Task: estimate the GGA-PBEsol result for W2TeO9 (Cmmm) (remark: doubtful).
Answer: electron effective mass 0.25 m_e

In the lab, TlPbI3 (Cmcm) shows a volume of 40.81 Å³/atom (diffraction).
Q: What does PET-OMAD-S (machine-learned potential) give for TlPbI3 (Pm-3m)?
A: The average volume per atom is 47.0 A^3/atom.

Task: estimate the AM05 result for TaSiC2 (No. 156) ((0001) in-plane biaxial strain of +1.2%).
Answer: average DOS within approximately ±0.4 eV of the Fermi level 0.277 states/eV per atom

Q: What does GGA-PBEsol give for Nb7TaN8 (No. 42) (uniaxial strain ∥ [001]: -2%)?
A: The ΔE vs. the undeformed cell is 7.044 meV/atom and the applied uniaxial stress (σ > 0 for tension) is -10.87 GPa.

Task: estimate the GW (G₀W₀@PBE) result for RbAsF6 (R-3) (at 6 GPa).
Answer: calculated minimum direct band gap 9.941 eV

Q: What does PW91 give for YAlS3 (R-3c) (at 2.5 GPa)?
A: The H − H(Pm-3m) is -347.5 meV/atom.

Task: estimate the PBE+D2 result for Nb3AsP2 (No. 8) (ordered Cm structure with 42% unlike-atom pairs).
Answer: average DOS within approximately ±0.4 eV of the Fermi level 0.296 states/eV per atom

Q: What does GGA-PBEsol give for Ga6P2AsSb3 (No. 6) ((001) in-plane biaxial strain of -0.8%)?
A: The cell parameter a is 7.066 angstrom, the cell parameter along the b axis is 4.080 angstrom, the lattice constant c is 10.11 angstrom, the theoretical density is 5.243 g/cm³, the average nearest-neighbor distance is 2.456 angstrom and the smallest first-neighbour distance of phosphorus is 2.373 angstrom.

Task: estimate the revTPSS result for AlGaCu2O4 (No. 164) (uniaxial strain ∥ [11-20]: +0.5%).
Answer: electron effective mass 0.54 m_e

Task: estimate the GGA-PBE result for ZnSiSb2 (No. 156).
Answer: average DOS within approximately ±0.2 eV of the Fermi level 0.308 states/eV per atom and average Fermi velocity 3.857 10⁵ m/s

Q: What does GGA-PBEsol give for SnMnLa2O6 (No. 12)?
A: The average volume per atom is 13.3 A^3/atom.

As measured, NbN (Fm-3m) has a volume of 10.52 Å³/atom (diffraction).
Task: estimate the WC result for NbN (Fm-3m).
Answer: average volume per atom 10.5 A^3/atom

Task: estimate the PBE+D3(BJ) result for SbB5N6 (P-6m2).
Answer: average volume per atom 11.0 A^3/atom

Task: estimate the CHGNet 0.3.0 (machine-learned potential) result for La2TiVO6 (P4/mmm).
Answer: lowest zone-center optical phonon frequency (negative if imaginary) -78.51 1/cm

Task: estimate the r²SCAN result for ScInO3 (No. 12) (at the lattice parameters of InGaO3).
Answer: average nearest-neighbor distance 2.003 angstrom and ⟨d_NN⟩ (Sc site, 6-fold coordination) 2.099 angstrom

Task: estimate the GGA-PBEsol result for AuLi2Ge (No. 216).
Answer: single-crystal elastic constant C44 66.58 GPa and isotropic Poisson ratio (VRH) 0.287